Computed values

When Sn3Se4S2 [P-1, #2] is calculated with SevenNet-0+D3(BJ) (machine-learned potential), the volume is 24 Å³/atom.
When HfSnS4 [Imma, #74] is calculated with PET-OMat-S+D3(BJ) (machine-learned potential), the volume is 23 Å³/atom.
When B-Nb2O5 [C2/c] is calculated with DFT (PBEsol), the volume is 12 Å³/atom. As measured, it has a volume of 11.91 Å³/atom (diffraction).
When hafnium(IV) chloride (HfCl4) [P2/c, #13] is calculated with MACE-MPA-0+D3(BJ) (machine-learned potential), the volume is 28 Å³/atom. In experiments on it, the volume is 27.35 Å³/atom (diffraction).
When ordered PbS0.75Se0.25 [R-3m, #166] is calculated with DFT (PBEsol), the volume is 26 Å³/atom.
We ran SevenNet-0 (machine-learned potential) on Li4Na3AgS4 [P-43m, #215] and found that its volume is 20 Å³/atom.
When Bi2Te2Se [P2/m, #10] is calculated with MACE-MPA-0+D3(BJ) (machine-learned potential), the volume is 32 Å³/atom.
We ran DFT (r2SCAN) on Cd3ZnSeSTe2 [Cm, #8] and found that its volume is 29 Å³/atom.
We ran PET-OMat-S+D3(BJ) (machine-learned potential) on Bi2InSbS6 [Cm, #8] and found that its volume is 24 Å³/atom.
We ran DFT (PBEsol) on tantalum disilicide (TaSi2) [I4/mmm, #139] and found that its volume is 14 Å³/atom. In the lab, TaSi2 (P6422) shows a volume of 14.47 Å³/atom (diffraction).
When GaIn2H9 [P-3m1, #164] is calculated with PET-MAD-S 1.6 (machine-learned potential), the volume is 13 Å³/atom.
We ran PBE+D3 on CsKMg2F6 [Fm-3m] and found that its volume is 14 Å³/atom.
When ordered Sn0.375Si0.125Ge0.5 [P-43m, #215] is calculated with DFT (PBE), the volume is 28 Å³/atom.
When Hg2STe [R3m] is calculated with PET-MAD-S 1.6 (machine-learned potential), the volume is 31 Å³/atom.
We ran DFT (PBEsol) on LaCo3Ni2 [Cmmm, #65] and found that its volume is 14 Å³/atom.
When cubic hafnium(IV) oxide [Fm-3m, #225] is calculated with DFT (PBE), the volume is 11 Å³/atom. In experiments on it, the volume is 11.15 Å³/atom (diffraction).
We ran DFT (PBE) on 2H-zinc monoselenide and found that its volume is 24 Å³/atom. Experiment gives ZnSe (P63mc) a volume of 22.39 Å³/atom (diffraction).
When dinickel boride (Ni2B) [I4/mcm, #140] is calculated with PET-OMat-S (machine-learned potential), the volume is 9 Å³/atom. Experimentally, Ni2B (I4/mcm) has a volume of 8.82 Å³/atom (diffraction).
When ordered Mg0.75Cd0.25O [P3m1, #156] is calculated with AM05, the volume is 13 Å³/atom.
When ordered NiSe0.5S0.5 [P-6m2, #187] is calculated with CHGNet 0.3.0 (machine-learned potential), the volume is 14 Å³/atom.
We ran PET-OMAD-S (machine-learned potential) on InGa3Al2P6 [P1] and found that its volume is 21 Å³/atom.
When ZrTiC2 [P4/mmm] is calculated with MACE-MPA-0 (machine-learned potential), the volume is 12 Å³/atom.
When LiAgBi2I8 [C2/m, #12] is calculated with PET-MAD-S 1.6+D3(BJ) (machine-learned potential), the volume is 37 Å³/atom.
When RuIr [P-3m1, #164] is calculated with MACE-MPA-0 (machine-learned potential), the volume is 14 Å³/atom.